Benchmark for Co (Fm-3m)

Poisson's ratio
- measured: 0.337 (β (fcc), 298 K)
- calculated, vdW-DF-cx: 0.292
- calculated, optB88-vdW: 0.3
- calculated, RPBE: 0.289
- calculated, PW91: 0.304
- calculated, optB86b-vdW: 0.294
- calculated, PBE: 0.293
- calculated, LDA: 0.295
- calculated, WC: 0.306
- calculated, MACE-MPA-0 (machine-learned potential): 0.281
- calculated, SevenNet-l3i5 (machine-learned potential): 0.238
- calculated, PBEsol: 0.293
- calculated, SevenNet-0 (machine-learned potential): 0.3
- calculated, PET-OMat-S (machine-learned potential): 0.258
- calculated, r²SCAN: 0.282

Bulk modulus
- measured: 182 GPa (300 K)
- calculated, vdW-DF2: 177.9 GPa
- calculated, AM05: 233.8 GPa
- calculated, r²SCAN+rVV10: 219 GPa
- calculated, RPBE: 188.1 GPa
- calculated, SevenNet-0 (machine-learned potential): 122.5 GPa
- calculated, PBE: 214.1 GPa
- calculated, LDA: 267.4 GPa
- calculated, PET-OMat-S (machine-learned potential): 168.7 GPa
- calculated, r²SCAN: 212.6 GPa
- calculated, PBEsol: 242.3 GPa
- calculated, WC: 238.2 GPa
- calculated, LAK: 184 GPa
- calculated, PBE+rVV10L: 222.2 GPa
- calculated, vdW-DF-cx: 232 GPa

Formation energy
- measured: 0.11 kcal/mol, or 0.00477 eV/atom (formation enthalpy, face-centered cubic, 298 K, relative to hexagonal Co)
- calculated, OFR2: 0.01 eV/atom
- calculated, r²SCAN+rVV10: 0 eV/atom
- calculated, PBE: 0.016 eV/atom
- calculated, r²SCAN: 0 eV/atom

Volume
- measured: 11.17 Å³/atom (diffraction)
- measured: 11.13 Å³/atom (diffraction)
- measured: 11.13 Å³/atom (291 K, diffraction)
- calculated, PBEsol: 10.4 Å³/atom
- calculated, vdW-DF-cx: 10.43 Å³/atom
- calculated, r²SCAN: 10.84 Å³/atom
- calculated, LDA: 10.06 Å³/atom
- calculated, CHGNet 0.3.0 (machine-learned potential): 10.76 Å³/atom
- calculated, LAK: 11.56 Å³/atom
- calculated, PBE: 10.9 Å³/atom
- calculated, optB88-vdW: 10.75 Å³/atom
- calculated, PW91: 10.97 Å³/atom
- calculated, vdW-DF: 11.39 Å³/atom
- calculated, rSCAN: 10.83 Å³/atom
- calculated, TPSS: 10.55 Å³/atom
- calculated, PBE+rVV10L: 10.73 Å³/atom
- calculated, r²SCAN+rVV10: 10.72 Å³/atom

Net moment
- measured: 1.7 μB (saturation moment per atom, fcc, bulk phase value)
- calculated, LDA: 1.567 μB/atom
- calculated, optB88-vdW: 1.603 μB/atom
- calculated, LAK: 1.885 μB/atom
- calculated, revPBE: 1.673 μB/atom
- calculated, optB86b-vdW: 1.605 μB/atom
- calculated, PBE+D2: 1.667 μB/atom
- calculated, TPSS: 1.675 μB/atom
- calculated, r²SCAN: 1.837 μB/atom
- calculated, PW91: 1.648 μB/atom
- calculated, HSE06: 1.824 μB/atom
- calculated, vdW-DF-cx: 1.601 μB/atom
- calculated, r²SCAN+rVV10: 1.823 μB/atom
- calculated, AM05: 1.62 μB/atom
- calculated, PBE: 1.647 μB/atom

Thermal expansion at 300 K
- measured: 12.3 10⁻⁶/K (β (fcc), polycrystal, 293 K, β-phase retained at room temperature)
- measured: 13.5 10⁻⁶/K (fcc)
- calculated, r²SCAN, quasi-harmonic to first order: 8.5 10⁻⁶/K
- calculated, PBEsol, quasi-harmonic to first order: 10.45 10⁻⁶/K
- calculated, PBEsol: 11 10⁻⁶/K
- calculated, r²SCAN: 8.5 10⁻⁶/K